| Crystal | Symmetry | System | Method | Remark | Result | experiment |
|---|---|---|---|---|---|---|
| La₅Pt₂ | C2/c, no. 15 | (001)-oriented surface, thickness t = 7.2 Å | SG4 | - | calculated band gap 0.00 eV | - |
| GdMn2Si2 | I4/mmm | - | HSE06 | - | net magnetic moment 2.80 μB per atom | saturation moment per atom = 0.9 μB (tetragonal ThCr2Si2-type, 5 K, vibrating sample magnetometry) |
| SrNiAl2 | Cmcm | Sn substituting for Al, 1 in 16 | rev-vdW-DF2 | - | density of states within about 0.4 eV of the Fermi level 0.505 states/eV per atom | - |
| Cu₂ZnAl₂ | Pmmn, no. 59 | (100)-oriented surface, thickness t = 8.1 Å | r²SCAN | - | density of states within about 0.2 eV of the Fermi level 0.333 states/eV per atom | - |
| Zr₁₀CrSb₄As | C2, no. 5 | point defect Sbᵢ (q = 0), supercell size: 32 atoms, reference: pure elements | AM05 | doubtful: it includes the strain energy of another functional's geometry | formation energy 1.47 eV | - |
| CoV | - | film, in (110) orientation,, t ≈ 10 Å, outermost Co atoms replaced with Ru | HSE06 | doubtful | work function 4.82 eV | - |
| Ba₂Mg₄Sn₃Ge | C222, no. 21 | point defect Cd_Mg (site 3 of 3), 1 in every 12 substituted | PBEsol | - | density of states within about 0.4 eV of the Fermi level 0.281 states/eV per atom | - |
| PtNi2Cu3 | Cm | (010) surface, 3.9 Å film | HSE06 | doubtful | net magnetic moment 0.38 μB per atom | - |
| LaAg3Zn2 | P63/mmc | (10-10) surface, 3.9 Å film | PBEsol | - | work function 3.88 eV | - |
| half-Heusler HfPtPb | - | (110)-oriented surface, thickness t = 4.5 Å | HISS | doubtful: it includes the strain energy of another functional's geometry | surface energy 1.55 J/m² | - |
| Ni₂Pt₂Al₃Si₅ | Fmm2, no. 42 | - | PBEsol | - | volume 14.8 Å³ per atom | - |
| W₂RuIr₄Cu | P3m1, no. 156 | (112̄0)-oriented surface, thickness t = 6.8 Å | r²SCAN | - | density of states within about 0.2 eV of the Fermi level 0.975 states/eV per atom | - |
| Ba3Pt7Ga2 | C2/m | (100) surface, 13.8 Å film | rev-vdW-DF2 | - | density of states within about 0.2 eV of the Fermi level 0.446 states/eV per atom | - |
| Ti₃Ru₂Au | P4/mmm, no. 123 | - | PBEsol | - | formation energy -0.60 eV per atom | - |
| TiS | I41md | - | SevenNet-0 (machine-learned potential) | - | formation energy -1.39 eV per atom | TiS (P63/mmc): formation enthalpy = -65 kcal/mol (298 K) |
| LaCrS₃ | Pnma, no. 62 | point defect P_S (next to 2 Cr), 1 in every 24 substituted | HSE06 | - | calculated widest gap near the Fermi level 0.455 eV; calculated gap between filled and empty levels 0.455 eV; net spin moment of the cell 23 μB; largest spin moment on one atom 3.068 μB | - |
| SrRuGa | P4/nmm, no. 129 | (101)-oriented surface, thickness t = 7.5 Å | optB88-vdW | doubtful | density of states within about 0.2 eV of the Fermi level 0.487 states/eV per atom | - |
| LaPd₅Al₂ | I4/mmm, no. 139 | - | r²SCAN | - | lattice constant a 4.188 Å; lattice constant c 15.07 Å | - |
| MgCd3S2Te2 | Cm | (010) surface, 10.9 Å film | r²SCAN | - | calculated smallest direct gap 2.128 eV | - |
| La₄RuAu₃ | Pmm2, no. 25 | - | vdW-DF-cx | doubtful: it includes the strain energy of another functional's geometry | formation energy -0.61 eV per atom | - |
| TaNbW₂C₃ | R3m, no. 160 | point defect Si_C (site 3 of 3), 1 in every 12 substituted | SOGGA | doubtful: it includes the strain energy of another functional's geometry | substitution energy 2.93 eV | - |
| Ba₂ZnAl | R3m, no. 160 | - | PBEsol | - | elastic Debye temperature 107.8 K | - |
| VWIrRh5 | Amm2 | - | RPA@r2SCAN | - | formation energy -0.39 eV per atom | - |
| UMnO4 | Imma | neutral U vacancy, 24-atom cell | PBEsol+SOC | doubtful: the moment doesn't fit the electron count, so bands are partly filled on this k-mesh | net spin moment of the cell 13.17 μB; largest spin moment on one atom 3.091 μB; largest orbital moment on one atom, in size 0.218 μB | - |
| Mg₂ZnN₂ | I4/mmm, no. 139 | (110)-oriented surface, thickness t = 11.1 Å | PET-OMat-S+D3(BJ) (machine-learned potential) | - | surface energy 0.99 J/m² | - |
| CdI2-type silicon(IV) sulfide | - | point defect Ir_Si, 1 in every 9 substituted | PBEsol | doubtful: it includes the strain energy of another functional's geometry | substitution energy 0.52 eV | - |
| CsK₂OsO₄ | I4̄m2, no. 119 | (100)-oriented surface, thickness t = 12.8 Å | PBEsol | - | work function 3.05 eV | - |
| Pt2NiCu5 | P-4m2 | Mn substituting for Cu (site 3 of 6), 5% Mn | PBEsol | - | density of states within about 0.4 eV of the Fermi level 0.742 states/eV per atom; spin polarisation near the Fermi level -7.22 %; net spin moment of the cell 5.4 μB; largest spin moment on one atom 3.639 μB | - |
| hcp Co | P63/mmc | As substituting for Co, 1 in 36 | r²SCAN | - | substitution energy 0.10 eV | - |
| Sr₂In₂O₅ | C2/m, no. 12 | (100)-oriented surface, thickness t = 14.4 Å | r²SCAN | - | calculated band gap 1.87 eV | - |
| dilithium oxide (Li₂O) | P4₂/mnm, no. 136 | (100)-oriented surface, thickness t = 10.7 Å | EV93 | - | electron affinity 1.19 eV | - |
| chalcopyrite cadmium silicon diphosphide | - | - | r²SCAN | - | mean electron effective mass 0.34 electron masses | - |